Calculated properties

Calculations on C14H8S2 [P21/c, #14] with HSE06+D3 yield a lattice constant a of 11.75 Å, a lattice constant b of 5.927 Å, a lattice constant c of 8.040 Å, a density of 1.485 g/cm³, a mean distance to the nearest neighbour of 1.212 Å and a β of the conventional cell of 106.3 °. In the lab, it shows a = 11.809, b = 5.854, c = 7.96 Å (single crystal, 123 K, single-crystal X-ray diffraction, on the paper's own axes).

With DFT-HSE06, we obtain for the gallium aluminum antimonide GaAlSb2 [P-4m2, #115] (P-4m2 order with 67% unlike pairs) a lattice constant a of 4.352 Å, a lattice constant c of 18.46 Å, a density of 4.847 g/cm³ and a mean distance to the nearest neighbour of 2.664 Å.

With DFT-HSE06, we obtain for the silver cadmium aluminum selenide AgCd2AlSe4 [P1, #1] a lattice constant a of 4.183 Å, a lattice constant b of 7.438 Å, a lattice constant c of 8.009 Å, a density of 5.197 g/cm³ and a mean distance to the nearest neighbour of 2.501 Å.

Calculations on Sn3Ge2Si [P3m1, #156] (+1.5% biaxial strain in the (0001) plane) with DFT-r2SCAN yield a lattice constant a of 4.362 Å, a lattice constant c of 21.13 Å, a density of 5.050 g/cm³, a mean distance to the nearest neighbour of 2.612 Å, a shortest distance from Ge to its first shell of neighbours of 2.405 Å and a longest distance from Ge to its first shell of neighbours of 2.669 Å.

With DFT-HSE06, we obtain for the cesium rhenium oxide Cs3ReO4 [I-42m, #121] a lattice constant a of 6.760 Å, a density of 5.480 g/cm³ and a mean distance to the nearest neighbour of 2.268 Å.

Calculations on Nb2Mo5W5 [P2/c] (+1% biaxial strain in the (001) plane) with DFT-r2SCAN yield a lattice constant a of 6.417 Å, a lattice constant b of 6.430 Å, a lattice constant c of 10.02 Å, a density of 13.45 g/cm³, a mean distance to the nearest neighbour of 2.745 Å and a shortest distance from Mo to its first shell of neighbours of 2.716 Å.

Calculations on the Fe-Pd-Ni compound Fe2Pd2Ni3 [C2/m, #12] (+1.6% biaxial strain in the (001) plane) with DFT-PBEsol yield a lattice constant a of 8.325 Å, a lattice constant b of 3.654 Å, a lattice constant c of 5.650 Å, a density of 9.758 g/cm³, a mean distance to the nearest neighbour of 2.503 Å and a shortest distance from Fe to its first shell of neighbours of 2.486 Å.

Calculations on the magnesium beryllium nickel oxide Mg5BeNiO8 [Immm, #71] with DFT-HSE06 yield a lattice constant a of 5.648 Å, a lattice constant b of 5.841 Å, a lattice constant c of 8.288 Å, a density of 3.853 g/cm³ and a mean distance to the nearest neighbour of 1.947 Å.

Calculations on PtInSi [P4/nmm] (+1.5% uniaxial strain along [110]) with DFT-r2SCAN yield a lattice constant a of 4.290 Å, a lattice constant c of 6.106 Å, a density of 9.990 g/cm³, a mean distance to the nearest neighbour of 2.583 Å, a shortest distance from Si to its first shell of neighbours of 2.457 Å and a longest distance from Si to its first shell of neighbours of 2.457 Å.

With r2SCAN+D3(BJ), we obtain for C10H12N2O8S2 [P-1, #2] a lattice constant a of 6.792 Å, a lattice constant b of 6.920 Å, a lattice constant c of 7.887 Å, a density of 1.700 g/cm³, a mean distance to the nearest neighbour of 1.184 Å and a shortest distance from H to its first shell of neighbours of 1.038 Å.

Calculations on La2Ir4GeSi3 [P-4m2, #115] (-2.4% biaxial strain in the (001) plane) with DFT-r2SCAN yield a lattice constant a of 4.127 Å, a lattice constant c of 10.24 Å, a density of 11.46 g/cm³, a mean distance to the nearest neighbour of 2.587 Å, a shortest distance from Si to its first shell of neighbours of 2.430 Å and a longest distance from Si to its first shell of neighbours of 2.479 Å.

With DFT-r2SCAN, we obtain for the rubidium silver chromium iodide Rb2AgCrI6 [P-3m1, #164] (no spin) a lattice constant a of 7.985 Å, a lattice constant c of 7.118 Å, a density of 4.615 g/cm³ and a mean distance to the nearest neighbour of 2.996 Å.

With DFT-PBEsol, we obtain for the Nb-V-Pt compound Nb2VPt [P42/mmc, #131] (spins alternating (001) planes) a lattice constant a of 5.046 Å, a lattice constant c of 4.993 Å, a density of 11.28 g/cm³ and a mean distance to the nearest neighbour of 2.575 Å.

With DFT-PBEsol, we obtain for the Co-Cu-Al compound Co4Cu3Al [Cm, #8] a lattice constant a of 8.269 Å, a lattice constant b of 2.537 Å, a lattice constant c of 8.603 Å, a density of 8.505 g/cm³, a mean distance to the nearest neighbour of 2.448 Å and a β of the conventional cell of 101.3 °.

With DFT-HSE06, we obtain for Cs3ClBr2 [P-3m1] a lattice constant a of 5.121 Å, a lattice constant c of 12.57 Å, a density of 3.456 g/cm³ and a mean distance to the nearest neighbour of 3.606 Å.

With DFT-PBEsol, we obtain for the cobalt mercury fluoride CoHgF2 [R-3m, #166] (spins parallel) a lattice constant a of 2.930 Å, a lattice constant c of 23.98 Å, a density of 8.311 g/cm³ and a mean distance to the nearest neighbour of 2.249 Å.

With DFT-HSE06, we obtain for 6H-Ba4Ta2O9 [P63/m, #176] (-1.2% uniaxial strain along [1-100]) a lattice constant a of 6.044 Å, a lattice constant c of 16.57 Å, a density of 6.631 g/cm³, a mean distance to the nearest neighbour of 2.143 Å, a shortest distance from Ta to its first shell of neighbours of 1.888 Å and a longest distance from Ta to its first shell of neighbours of 1.891 Å. As measured, unstrained Ba4Ta2O9 (P63/m) has a = 6.189, c = 16.128 Å (diffraction).

Calculations on double perovskite Sr2CaIrO6 with DFT-r2SCAN (remark: not the ground state) yield a lattice constant a of 5.751 Å, a lattice constant b of 5.856 Å, a lattice constant c of 9.968 Å, a density of 6.074 g/cm³, a mean distance to the nearest neighbour of 2.082 Å and a β of the conventional cell of 124.9 °.

With DFT-r2SCAN, we obtain for Ru3Ni3Ge2Si2 [Cm, #8] a lattice constant a of 12.40 Å, a lattice constant b of 3.837 Å, a lattice constant c of 6.922 Å, a density of 8.236 g/cm³, a mean distance to the nearest neighbour of 2.357 Å and a β of the conventional cell of 123.5 °.

With DFT-PBEsol, we obtain for the iron cobalt germanide FeCo6Ge [P-6m2, #187] a lattice constant a of 4.963 Å, a lattice constant c of 4.012 Å, a density of 9.352 g/cm³ and a mean distance to the nearest neighbour of 2.464 Å.

With DFT-r2SCAN, we obtain for the copper selenide Cu3Se2 [R32, #155] a lattice constant a of 6.264 Å, a lattice constant c of 7.421 Å, a density of 6.887 g/cm³, a mean distance to the nearest neighbour of 2.458 Å, a shortest distance from Cu to its first shell of neighbours of 2.458 Å and a longest distance from Cu to its first shell of neighbours of 2.672 Å. In experiments on Cu3Se2 (umangite, tetragonal, P-421m), the density is 6.604 g/cm³ (298 K, natural mineral).

Calculations on chalcopyrite MgSiP2 [I-42d, #122] (-1.5% uniaxial strain along [110]) with DFT-HSE06 yield a lattice constant a of 5.669 Å, a lattice constant c of 10.28 Å, a density of 2.300 g/cm³, a mean distance to the nearest neighbour of 2.314 Å, a shortest distance from Si to its first shell of neighbours of 2.243 Å and a longest distance from Si to its first shell of neighbours of 2.248 Å. When unstrained MgSiP2 (chalcopyrite, I-42d) is measured, a = 5.718 Å (298 K) and the density is 2.296 g/cm³ (X-ray).

Calculations on Hf3Mo2C2N3 [R3m, #160] (at 7.5 GPa) with DFT-r2SCAN yield a lattice constant a of 3.203 Å, a lattice constant c of 37.64 Å, a density of 11.82 g/cm³, a mean distance to the nearest neighbour of 2.182 Å, a shortest distance from N to its first shell of neighbours of 2.181 Å and a longest distance from N to its first shell of neighbours of 2.426 Å.

With DFT-r2SCAN, we obtain for Ti4Ru2Fe4Ir2Zn3Ga [Fmm2, #42] (at 2 GPa) (remark: doubtful) a lattice constant a of 8.429 Å, a lattice constant b of 8.510 Å, a lattice constant c of 12.03 Å, a density of 9.752 g/cm³, a mean distance to the nearest neighbour of 2.568 Å and a shortest distance from Fe to its first shell of neighbours of 2.524 Å.